Simulation summary

C4H12F4O2Se2Sn2 (space group P-1) by HSE06+D3 => V/N 12.3 Å³/atom
C3H5P3O8 (space group #36) by HSE06+D3(BJ) => V/N 10.0 Å³/atom
Mn5P3 (space group #140) by MACE-MPA-0 (machine-learned potential) => V/N 10.9 Å³/atom
Mn3HgS4 (space group Pmm2) by r2SCAN meta-GGA (remark: not the ground state) => V/N 23.2 Å³/atom
Ba2RuFeO6 (space group Fm-3m) by r2SCAN meta-GGA => V/N 13.0 Å³/atom
Ti2Al7 (space group #69) by DFT (PBEsol) => V/N 15.8 Å³/atom
PdAu5Ag4 (space group #65) by EAM (force field) => V/N 16.6 Å³/atom
InGa2Sc3N6 (space group #38), (001) biaxial strain, ε = -1% by PET-MAD-S 1.6 (machine-learned potential) => V/N 12.6 Å³/atom
SeBr3 (space group #8), at 2 gigapascals by HSE06+D3 => V/N 28.6 Å³/atom
Sc2RuFeO6 (space group #123) by r2SCAN meta-GGA => V/N 11.1 Å³/atom
lithium peroxide (space group #194), from an initial WZ structure by TM => V/N 9.3 Å³/atom
RhFe7 (space group #225) by r2SCAN+rVV10 => V/N 12.4 Å³/atom
K3RbCdP2 (space group R3m) by rSCAN => V/N 37.4 Å³/atom
WAu3 (space group Pmmn), -0.75% uniaxial strain along [010] by OFR2 => V/N 16.6 Å³/atom
Cr3Zn (space group #65) by HSE06 hybrid DFT => V/N 11.7 Å³/atom
Zn7S5SeTe (space group #160), +1% [0001] uniaxial strain by r2SCAN meta-GGA => V/N 21.3 Å³/atom
Sc4As2Se3 (space group #12) by MACE-MPA-0+D3(BJ) (machine-learned potential) => V/N 21.7 Å³/atom
V5AgC2 (space group #71) by DFT (PBEsol) => V/N 11.5 Å³/atom
PtCu3Al3 (space group #160) by HSE06 hybrid DFT => V/N 14.0 Å³/atom
LiSc4Ru2 (space group #166) by DFT-LDA => V/N 17.8 Å³/atom
Ti5Mo4Cu (space group #123) by r2SCAN meta-GGA => V/N 15.5 Å³/atom
silicon carbide (space group #156) by DFT (PBEsol) => V/N 10.3 Å³/atom; vs measured: SiC (R3m): volume = 10.35 Å³/atom (diffraction)
ZnPd2Ag (space group Fm-3m) by AM05 => V/N 14.7 Å³/atom
C11b Zr2Pd by r2SCAN meta-GGA => V/N 20.0 Å³/atom; vs measured: volume = 19.87 Å³/atom (diffraction)
ordered Rb0.5K0.5AgTe (space group #164) by HSE06 hybrid DFT => V/N 33.9 Å³/atom
monoclinic nickel tungstate by HSE06 hybrid DFT => V/N 10.7 Å³/atom; vs measured: volume = 10.65 Å³/atom (diffraction)
HgInGa4Se8 (space group #111) by DFT (PBEsol) => V/N 25.7 Å³/atom
ordered Zn0.5Cd0.5S0.25Se0.5Te0.25 (space group #38) by DFT (PBEsol) => V/N 25.7 Å³/atom
Mn3Co5 (space group #25) by PET-OMat-S (machine-learned potential) => V/N 10.4 Å³/atom
C2H6Mg (space group P21/c) by HSE06+D3 => V/N 8.3 Å³/atom
HfSnS2Te2 (space group Imma), +2.4% biaxial strain in the (001) plane by PET-MAD-S 1.6 (machine-learned potential) => V/N 28.2 Å³/atom
RuCo4Ga3 (space group #123) by PET-OMat-S (machine-learned potential) => V/N 12.1 Å³/atom